We ran LDA on SrSnTe2 in R-3m and found that its average electron effective mass is 0.18 m0.

When NaHgSbO4 in I-4 is calculated with HSE12s (remark: doubtful: it relaxed to a cell whose proportions differ from the given one's by over 8%), the computed smallest direct gap is 3.112 eV, the directionally averaged hole effective mass (harmonic mean) is 2.427 m0, the C11 is 50.52 GPa, the C12 is 44.89 GPa, the C13 is 35.31 GPa and the C33 is 35.25 GPa.

When Zn2ScAl3O8 in R-3m, no. 166 is calculated with r2SCAN+D3(BJ)-ATM, the average volume per atom is 9.9 A^3/atom.

We ran r2SCAN on Ba2ScZrO6 in Fm-3m, no. 225 and found that its formation energy is -3.37 eV atom⁻¹.

When SrAu2Al3 in P6/mmm is calculated with r2SCAN, the ρph(300 K) in the ab plane is 14.76 uOhm cm, the phonon-limited resistivity along the c axis at 300 K is 9.246 uOhm cm, the total EPC strength λ is 0.447 and the electronic mean free path ℓ at 300 K is 12.26 nm.

We ran PBEsol on SnHf2SiO8 in Immm and found that its average volume per atom is 11.2 A^3/atom.

We ran PBEsol on Ag3PO4 in P-3m1, no. 164 (-0.5% uniaxial strain along [11-20]) and found that its average volume per atom is 13.5 A^3/atom. Measurements on unstrained Ag3PO4 (P-43n) find a volume of 13.68 Å³/atom (diffraction).

When TlYTe2 in R3m (on the lattice of TlBiTe2) is calculated with LDA, the wavenumber of the lowest-lying optical phonon at the Brillouin zone centre (negative if imaginary) is 46.66 cm-1.

When TiIr2Ga in Fm-3m, no. 225 is calculated with RPA@PBEsol (remark: doubtful: it includes the strain energy of another functional's geometry), the formation energy is -0.71 eV atom⁻¹.

We ran PBEsol on Mo3Ni in Cmmm, no. 65 and found that its isotropic Poisson ratio (VRH) is 0.338, its polycrystalline longitudinal sound velocity is 6.237 km/s, its transverse elastic wave velocity in the polycrystal is 3.086 km/s and its Debye temperature derived from elastic moduli is 426.9 K.

We ran r2SCAN on CuPb2As3 in Cc, no. 9 and found that its wavenumber of the lowest-lying optical phonon at the Brillouin zone centre (negative if imaginary) is 35.22 cm-1.

We ran PBEsol0+SOC on Pb2Hg2Zn3Te7 in R3m, no. 160 and found that its average volume per atom is 34.0 A^3/atom.

We ran PBEsol+D3(BJ) on AgAlO2 in P63/mmc (+3% uniaxial strain along [0001]) and found that its average volume per atom is 10.9 A^3/atom. In experiments on unstrained AgAlO2 (P63/mmc), the volume is 11.09 Å³/atom (diffraction).

When MgSiO3 post-perovskite is calculated with LDA, the average volume per atom is 8.0 A^3/atom. In the lab, MgSiO3 (Pbca) shows a volume of 10.42 Å³/atom (diffraction).

When Pd2AuAgSn in P3m1 is calculated with SCAN (remark: doubtful: it includes the strain energy of another functional's geometry), the formation energy is -0.19 eV atom⁻¹.

When In5PSb4 in Imm2, no. 44 is calculated with PET-MAD-S 1.6 (machine-learned potential), the bulk modulus is 46 GPa.